Simulation summary

According to PET-MAD-S 1.6+D3(BJ) (machine-learned potential), Bi$_{2}$BrClO$_{2}$ in P4mm, #99 has an average volume per atom of 20 Å³/atom.
At the HSE06 hybrid DFT level, CoIrNiW in Ama2, #40 (remark: doubtful) shows an average volume per atom of 13 Å³/atom.
At the GGA-PBEsol level, HfZrTiIn in Pmmm shows an average volume per atom of 20 Å³/atom.
At the SevenNet-0 (machine-learned potential) level, TaIr in Pmma shows an average volume per atom of 16 Å³/atom. Experimentally, it has a volume of 15.47 Å³/atom (diffraction).
According to GGA-PBEsol, AsGaIn$_{4}$Sb$_{4}$ in R3m, #160 has an average volume per atom of 32 Å³/atom.
According to GGA-PBEsol, AgAuCu$_{2}$ in Pmmm, #47 has an average volume per atom of 14 Å³/atom.
At the PET-OMat-S (machine-learned potential) level, CsSb$_{2}$TlZn$_{2}$ in P$\bar{3}$m1, #164 shows an average volume per atom of 34 Å³/atom.
At the GGA-PBEsol level, CuNiTa in P$\bar{6}$m2, #187 shows an average volume per atom of 13 Å³/atom.
At the WC level, Nb4Fe2NiPtSn4 in I-4 shows an average volume per atom of 18 Å³/atom.
According to r2SCAN+rVV10, PbSn$_{3}$Ti$_{12}$ in Imm2, #44 has an average volume per atom of 18 Å³/atom.
According to r2SCAN+rVV10, CoInRhSc in F$\bar{4}$3m, #216 has an average volume per atom of 15 Å³/atom.
According to HSE12, AsGeMgP in I2$_{1}$2$_{1}$2$_{1}$, #24 has an average volume per atom of 23 Å³/atom.
At the r2SCAN meta-GGA level, ZrTi3Ta6Si8 in P1 shows an average volume per atom of 16 Å³/atom.
At the GGA-PBEsol level, LiNbO3-type GeO$_{3}$Zn in R3c, #161 shows an average volume per atom of 10 Å³/atom.
According to GGA-PBEsol, Al$_{2}$Cu$_{2}$InSc$_{2}$Sn in Cmmm, #65 has an average volume per atom of 17 Å³/atom.
According to r2SCAN+D3(BJ)-ATM, Mo2ReSe8W in Pm has an average volume per atom of 21 Å³/atom.
According to r2SCAN meta-GGA, Hf$_{6}$Sb$_{2}$V in P$\bar{6}$2m, #189 has an average volume per atom of 21 Å³/atom.
According to GGA-PBEsol, Ba2TiSe4 in I4/mmm has an average volume per atom of 28 Å³/atom.
At the r2SCAN meta-GGA level, AlBiV2O8 in P-1 shows an average volume per atom of 11 Å³/atom.
According to SevenNet-0 (machine-learned potential), Hf3TiPd2 in P4mm has an average volume per atom of 19 Å³/atom.
At the r2SCAN meta-GGA level, Al$_{2}$Ga$_{3}$Y in P$\bar{3}$m1, #164 shows an average volume per atom of 18 Å³/atom.
According to r2SCAN meta-GGA, AlCoLuNiZr in Pmm2, #25 has an average volume per atom of 17 Å³/atom.
At the MACE-MPA-0 (machine-learned potential) level, AlBNb$_{4}$ in P4/mcc, #124 shows an average volume per atom of 16 Å³/atom.
According to r2SCAN meta-GGA, PdIrTe3 in Cmc21 has an average volume per atom of 23 Å³/atom.
According to rev-vdW-DF2, NbReSe$_{8}$Sn$_{2}$ in Cm, #8 has an average volume per atom of 24 Å³/atom.
According to GGA-PBEsol, CuSn$_{2}$ in Pnma, #62 has an average volume per atom of 21 Å³/atom.
According to HSE12s, La4PSe2S in I4/mmm has an average volume per atom of 27 Å³/atom.
According to PET-MAD-S 1.6 (machine-learned potential), Y2Se3 in Fddd has an average volume per atom of 29 Å³/atom.
At the r2SCAN meta-GGA level, La$_{3}$N$_{3}$Ni$_{2}$PSb in Cmcm, #63 shows an average volume per atom of 17 Å³/atom.
At the MACE-MPA-0 (machine-learned potential) level, Ca$_{2}$O$_{12}$Se$_{2}$SiTi in C2, #5 shows an average volume per atom of 12 Å³/atom.
According to GGA-PBEsol, Al$_{3}$NbNi$_{2}$ in P4/mmm, #123 has an average volume per atom of 13 Å³/atom.
At the GGA-PBEsol level, SrHfO3 in Cmcm (remark: doubtful: two programs disagree under PBEsol) shows an average volume per atom of 21 Å³/atom.